Computed values

compound & symmetry & system & theory & result & measured \\
\hline
Mg4SnSiO8 & C2/m & - & HSE06@PBE & calculated bandgap energy 4.67 eV & - \\
beta-GaSe & - & +1% equibiaxial strain in (0001) & PBE+D3(BJ) & calculated direct band gap 0.606 eV & unstrained GaSe (P63/mmc): smallest direct gap = 1.97 eV (powder, diffuse reflectance) \\
intermetallic Ru2Ir2Co & R3m & +4.5% axial strain along [0001] at fixed cross-section & BLYP & magnetic moment per atom 0.31 μB/atom & - \\
aluminum niobium oxide AlNbO4 & P2_1/c & at 3 GPa & r2SCAN meta-GGA & calculated bandgap energy 2.01 eV & - \\